Simulation summary

DFT-r2SCAN gives C$_\text{i}$ in B$_{3}$Pd$_{16}$ (C2/c) a binding energy of one added C atom of -1.33 eV, a volume that one added C atom takes up of 7.7 Å³ and a change of the cell's net moment with one C atom added of 0.00 μB.

r2SCAN+rVV10 gives CaNi$_{2}$Si (P6$_{3}$/mmc) a volume of 16.5 Å³ per atom. In experiments on it, the volume is 17.16 Å³/atom (diffraction).

band alignment in G0W0 (on r2SCAN's bands) gives the Be$_{2}$SeTe (110) surface (I$\bar{4}$2d) an ionisation energy by G0W0 of 6.78 eV and an electron affinity by G0W0 at the most stable face of 3.19 eV.

DFT-r2SCAN predicts that Pd$_{7}$Se$_{4}$ (P2$_{1}$2$_{1}$2) (remark: with most of the surface rearranged) has an elongation of the equilibrium shape of 1.08, a flatness of the equilibrium shape of 1.1, a share of the equilibrium shape on its main form of face of 38 %, a mean surface energy of the equilibrium shape of 0.80 J/m², a formation energy of a 5 nm particle of -0.189 eV per atom and a sphericity of the equilibrium shape of 0.94.

DFT-r2SCAN gives Co$_{6}$P$_{4}$Ti (P$\bar{6}$m2) a bulk modulus of 233 GPa.

r2SCAN+D4 predicts that Mo$_{2}$Se$_{3}$Te (P3m1) has an energy of formation of -0.63 eV per atom.

DFT-HSE06 gives BaCdSe$_{4}$Si (Ama2) an energy of formation of -1.17 eV per atom.

a hydrogen-like model (on r2SCAN+rVV10's band mass) predicts that Ge$_\text{Sb}$ in SSb$_{2}$Se$_{2}$ (R$\bar{3}$m) (remark: a hydrogen-like estimate) has a defect's acceptor level, above the valence-band top of 0.00 eV and a defect's deepest level, from the nearer band edge of 0.00 eV.

G0W0@r2SCAN (with r2SCAN's spin-orbit coupling added) predicts that Ag$_{2}$S$_{3}$SeSnZn (Cm) has a computed excess of the least direct gap over the band gap by G0W0 with spin-orbit coupling of 0.00 eV.

DFT-HSE06 gives Mg3SeS2 (P-3m1) a computed band gap of 2.96 eV.

DFT-PBEsol predicts that the (30-31) surface of Ru7B3 (P63mc) has a surface energy of 3.08 J/m².

DFT-r2SCAN gives V$_\text{N}^{0}$ in HfNZr (P3m1) (N-rich conditions) a defect formation energy of 4.06 eV.

DFT-r2SCAN predicts that Co$_{5}$Ga$_{2}$Mn (R$\bar{3}$m) has an energy of formation of -0.20 eV per atom.

DFT-r2SCAN gives N$_{3}$OTi$_{8}$ (C2/m) a net moment of 0.00 μB per atom.

DFT-r2SCAN predicts that Ir$_{3}$Si$_{5}$Y$_{2}$ (Ibam) has an elongation of the equilibrium shape of 1.11, a flatness of the equilibrium shape of 1.028, a share of the equilibrium shape on its main form of face of 25 %, a mean surface energy of the equilibrium shape of 1.63 J/m², a formation energy of a 5 nm particle of -0.835 eV per atom and a sphericity of the equilibrium shape of 0.95.

r2SCAN+rVV10 gives CHfNZr (R3m) a computed band gap of 0.00 eV.

DFT-r2SCAN gives AuPb$_{4}$Rb$_{3}$ (Pmmn) an energy of formation of -0.37 eV per atom.

DFT-r2SCAN predicts that Gd8Nb7O28(PO4) (C2) has a volume of 12.6 Å³ per atom.

DFT-HSE06 predicts that AgAsO$_{3}$ (P$\bar{1}$) has a computed band gap of 2.13 eV.

DFT-HSE06 predicts that KSbSn (P6$_{3}$mc) has a computed least direct gap of 0.78 eV and a computed band gap with spin-orbit coupling of 0.64 eV. Experimentally, it has an optical gap of 0.54 eV (from a Tauc plot for an indirect gap, at an unstated temperature, by diffuse reflectance).

DFT-r2SCAN predicts that the t-O$_{2}$Zr (101) surface has an adsorption energy of whole H2 in r2SCAN of -0.09 eV.

HSE06, as a correction to r2SCAN+rVV10 predicts that the Hg$_{2}$MgSe$_{3}$ (010) surface (Imm2) has an ionisation energy by HSE06 of 6.34 eV and an electron affinity by HSE06 at the most stable face of 5.37 eV.

DFT-HSE06 predicts that Al4SiC4 (P63mc) has a computed band gap of 1.93 eV. In the lab, it shows a band gap of 2.5 eV (hexagonal wurtzite-type Al4SiC4, phase modulated spectroscopic ellipsometry).

RPBE predicts that the CdPt$_{2}$ (116) surface (I4$_{1}$/amd) has an adsorption energy of H by RPBE of -0.43 eV.